DFT results

ZrTa₂C (Cmmm, orthorhombic) by DFT-LDA (remark: doubtful: it includes the strain energy of another functional's geometry) → E_form -0.42 eV atom⁻¹
HfMn₂Ga₅ (I4/mmm, tetragonal), in the ferromagnetic phase by vdW-DF-cx (remark: doubtful: it includes the strain energy of another functional's geometry) → E_form -0.24 eV atom⁻¹
Hf₂InSi₂ (Immm, orthorhombic) by RPA@r2SCAN → E_form -0.33 eV atom⁻¹
Fe₅Al₃ (Immm, orthorhombic) by GGA-PBEsol → E_form -0.28 eV atom⁻¹
AuSn (R3̄m, rhombohedral) by WC → E_form -0.17 eV atom⁻¹; vs experiment: AuSn (P63/mmc): formation enthalpy -30.5 kJ/mol (at 273 K, by metal solution calorimetry)
V2MoTe6 (C2/m) by r2SCAN+rVV10 → E_form -0.34 eV atom⁻¹
NiCu₂Sn₄ (R3̄m, rhombohedral) by MACE-MPA-0 (machine-learned potential) → E_form -0.06 eV atom⁻¹
KNa₂AsO₄ (I4̄2m, tetragonal) by HSE → E_form -1.80 eV atom⁻¹